DFT results

r2SCAN run on ZrMnGeH [P4/nmm] finished: ΔEf = -0.5 eV atom⁻¹
r2SCAN run on HfRhGe [P-62m, No. 189] finished: net magnetic moment μ = 0.0 μ_B/atom
r2SCAN run on CeB4 (cerium tetraboride) [P4/mbm, No. 127] finished: net magnetic moment μ = 0.1 μ_B/atom
r2SCAN run on BaYFe2O6 [Pc] finished: average volume per atom = 12 A^3/atom
r2SCAN+rVV10 run on Si4As2O11 [P3m1, No. 156] finished: ΔEf = -2.5 eV atom⁻¹
r2SCAN run on CsAlSe2 [C2/c, No. 15] finished: ΔEf = -1.4 eV atom⁻¹
HSE06 run on Li2O2 (dilithium peroxide) [P-6m2, No. 187] finished: theoretical minimum vertical gap between the valence and conduction bands = 4.50 eV; vs measured: Li2O2 (P63/mmc): optical gap = 3.0 eV (powder, 295 K, UV/Vis diffuse reflectance)
PBE run on Sn2Se3 (tin sesquiselenide) [Pnma, No. 62] finished: net magnetic moment μ = 0.0 μ_B/atom